HfLi2I6 (space group R-3) / r²SCAN+rVV10 / density-of-states mass of the electrons: 4.98 mₑ / electron mass in the lightest direction: 1.55 mₑ / electron mass in the heaviest direction: 8.40 mₑ / electrons' distance to the next band at their edge: 0.19 eV / density-of-states mass of the holes: 1.76 mₑ / hole mass in the lightest direction: 0.57 mₑ
PdLaGe3 (space group I4mm) / DFT (r2SCAN) / magnetic moment: 0.0 μB/atom
Be2SrN2 (space group I4/mcm) / DFT (r2SCAN) / volume: 12 Å³/atom [experiment: volume = 11.93 Å³/atom (diffraction)]
cesium sodium lanthanum bromide (space group I4/m) / r²SCAN+rVV10 / magnetic moment: 0.0 μB/atom